{"compound": "Ba2TiO3(O2)", "space_group": "P212121", "method": "r2SCAN", "E_f [eV per atom]": -2.86}
{"compound": "Ru3Rh", "space_group": "Amm2", "method": "r2SCAN", "E_f [eV per atom]": -0.01}
{"compound": "Co8IrPt23", "space_group": "P4/mmm", "method": "r2SCAN", "E_f [eV per atom]": -0.09}
{"compound": "Ag2PbZnS4", "space_group": "I-4", "method": "r2SCAN+rVV10", "E_f [eV per atom]": -0.35}
{"compound": "ordered Li2Cd0.5Zn0.5In2Se2S3", "space_group": "P21/m", "method": "r2SCAN+rVV10", "E_f [eV per atom]": -1.01}
{"compound": "Y4RhSn4", "space_group": "C2/m", "method": "r2SCAN", "E_f [eV per atom]": -0.88}
{"compound": "Nb3O4N2", "space_group": "I4/mcm", "method": "r2SCAN", "E_f [eV per atom]": -2.00}
{"compound": "Ti5CN3", "space_group": "R3", "method": "PBEsol", "E_f [eV per atom]": -1.57}
{"compound": "MgCl2·2H2O", "space_group": "C2/m", "method": "r2SCAN+rVV10", "E_f [eV per atom]": -1.51, "observed": "formation enthalpy = -1279.1 kJ/mol for MgCl2(H2O)2, or -1.473 eV/atom (298 K)"}
{"compound": "boehmite (AlO(OH))", "space_group": "Cmc21", "method": "r2SCAN", "E_f [eV per atom]": -2.49, "observed": "formation enthalpy = -995.3 kJ/mol (powder, high-temperature oxide-melt calorimetry)"}
{"compound": "Sr5Cr2O7", "space_group": "Immm", "method": "r2SCAN", "E_f [eV per atom]": -2.73}
{"compound": "CsWNSe2", "space_group": "Pbcm", "method": "r2SCAN+rVV10", "E_f [eV per atom]": -0.81}
{"compound": "ThNiH3", "space_group": "Cmcm", "method": "r2SCAN", "E_f [eV per atom]": -0.49}
{"compound": "ScTi2GeN2", "space_group": "R-3m", "method": "r2SCAN", "E_f [eV per atom]": -1.58}
{"compound": "Sr3Ni4", "space_group": "P-3m1", "method": "r2SCAN+rVV10", "E_f [eV per atom]": -0.02}
{"compound": "FeNiAs4", "space_group": "P2/m", "method": "r2SCAN", "E_f [eV per atom]": -0.22}